Calculated properties

Cu2FeSn3S8 (R-3m), (11-20) surface, no spin by r2SCAN+rVV10 → E_surf 0.8 J/m2
Al4SnO7 (Pmn21), interstitial I by r2SCAN, against HSE06's band edges → position of the defect's donor level below E_CBM 2.64 eV, acceptor level above the VBM 3.01 eV, deepest defect level measured from the nearest band edge 2.03 eV
Y3MgRu2 (P4/mmm) by DFT (r2SCAN) (remark: with most of the surface rearranged) → elongation of the Wulff polyhedron 1, Wulff shape flatness 1.53, percentage of total facet area from the dominant form in the equilibrium morphology 53 %, average surface energy of the equilibrium crystal shape 1.067 J/m2, formation energy of a 5 nm nanoparticle -0.096 eV per atom, equilibrium crystal shape (ECS) sphericity Ψ 0.87
Sr₂SiS₄ (P2₁) by DFT (r2SCAN) → ΔHf -1.8 eV per atom
W₅Nb₄(105) surface (I4/mmm) by DFT (r2SCAN) → E_surf 3.3 J/m2
SrRb₂Br₄ (Cmce) by DFT (r2SCAN) → cell volume per atom 42 Å³/atom
InKTe₂ (I4/mcm), spin-paired calculation by r2SCAN+rVV10 → cell volume per atom 34 Å³/atom; vs expt.: InKTe2 (I4/mcm): volume = 33.78 Å³/atom (296 K, diffraction)
Ta₂SrSb₂O₉ (Fmm2) by DFT (r2SCAN) → magnetic moment 0.0 Bohr magnetons per atom
Sn₆GeO₈ (F4̄3m) by r2SCAN+rVV10 → cell volume per atom 19 Å³/atom
Cd3W(H2PO3)8·4H2O (P1) by r2SCAN+rVV10 (remark: the magnetic order is undecided) → maximum on-site magnetic moment 1.06 Bohr magnetons, μ_0M_s 0.04 T, energetic preference for ferromagnetism over the lowest-lying alternative ordering 0.0 meV per magnetic atom
Ni₇CoSi₈(11̄1) surface (P1̄), spin-paired calculation by DFT (r2SCAN) → work function Φ 4.7 eV
Sr₃BO₃P (P6₃/mmc) by an estimate of Ce³⁺'s light (r2SCAN+U ΔSCF and a learned potential's force constants) → estimated Ce³⁺ Stokes shift 0.11 eV, estimated bandwidth of each component of the Ce³⁺ emission doublet at 300 K 133 meV
In₂CdAg₂S₅ (C222₁) by DFT (r2SCAN) → cell volume per atom 25 Å³/atom
Ga₂AsSe(211) surface (P4/mmm) by DFT (r2SCAN) → work function Φ 4.9 eV
Cr₅N₆ (P6₃/mcm), point defect Gaᵢ by DFT (r2SCAN) (remark: with one Cr atom pushed out of its site, may include the filling of a band, with the framework broken) → binding energy Eb of one inserted Ga atom -0.92 eV
Ba2ZnN2 (I4/mmm) by HSE06 with spin-orbit coupling where it matters, at 300 K → density of states effective mass of holes calculated with the HSE06 hybrid functional 0.91 m_e
Sc₂YSi₄ (Cmcm) by DFT (r2SCAN) → ΔHf -0.7 eV per atom
Al₆Co₅(011) surface (Immm), spin-paired calculation by DFT-PBEsol → E_surf 2.4 J/m2
Ag₈NbGe₇Si₈P₂₄ (Cm) by DFT (r2SCAN) → bulk modulus B0 86 GPa
Dy4Te3S4 (C2/m) by hybrid DFT (HSE06) (remark: 4f levels left out) → calculated lowest direct bandgap 2.10 eV, calculated fundamental gap including spin–orbit effects 2.01 eV
Li2Co3B2 (Pbam) by DFT (r2SCAN) → cell volume per atom 9 Å³/atom
SO₂F₂ (P4₁2₁2) by hybrid DFT (HSE06) → calculated VBM–CBM gap 8.3 eV
Hf2MoTl (P4/mmm) by DFT-PBEsol → ΔHf -0.1 eV per atom
Y₂SrO₄ (Pnma) by hybrid DFT (HSE06) → calculated lowest direct bandgap 5.30 eV, calculated fundamental gap including spin–orbit effects 5.30 eV; vs expt.: band gap = 6.1 eV (vacuum-ultraviolet reflectance)
Hf3Ni5 (Cmcm), (001) surface by the study of adsorption in BEEF-vdW (on RPBE's structures) → BEEF-vdW error estimate for E_ads(H) 0.08 eV, BEEF-vdW uncertainty in the adsorption energy of OH 0.23 eV, Bayesian error estimate (BEEF-vdW) for the difference in hydrogen and OH adsorption energies 0.26 eV
Tl₂Rh₃S₂ (R3̄m) by r2SCAN+rVV10, Reuss's bound at 300 K → bulk modulus (Reuss bound) at 300 K calculated with r²SCAN 91.8 GPa
NiYB₄(111) surface (I4/mmm) by RPBE → non-dissociative H₂ adsorption energy with the RPBE functional -0.07 eV
DyRhSb (Pnma) by DFT (r2SCAN) → cell volume per atom 21 Å³/atom
PbBe₂GeP₄ (I4̄) by DD-r2SCANH with spin-orbit coupling → calculated VBM–CBM gap 0.6 eV
hexagonal SnFe(0001) surface by RPBE → ΔE_O (RPBE) -0.14 eV, E_ads of CO (RPBE) -1.39 eV, E_ads(O) − E_ads(CO) (RPBE) 1.25 eV
Al₄Ga₂O₉ (P3̄c1) by DFT-PBEsol → calculated density 4.85 g/cc, E_compound − E_competing phases 10 meV atom⁻¹
Tl2MgSe2 (R-3m) by r2SCAN+rVV10 → calculated density 7.16 g/cc, E_compound − E_competing phases 36 meV atom⁻¹, E_coh 3.19 eV per atom